Computed values

L12 VPt₃ by r2SCAN → maximum on-site magnetic moment 1.69 Bohr magnetons, saturation magnetic polarisation Js 0.27 T, unsigned degree of spin polarisation at EF 62 %, energy by which FM order is favored over the best competing order 40.9 meV per magnetic atom [experiment: saturation moment per atom 0.025 μB (4.2 K, high-field magnetization to 150 kOe); VPt3 (phase not stated): ordered moment 1 μB (for V, 1.7 K, atomically ordered)]
tetragonal Cr₉CoB₆ (#87) by r2SCAN → maximum on-site magnetic moment 1.56 Bohr magnetons, saturation magnetic polarisation Js 0.00 T, unsigned degree of spin polarisation at EF 0.00 %, energy by which FM order is favored over the best competing order -21 meV per magnetic atom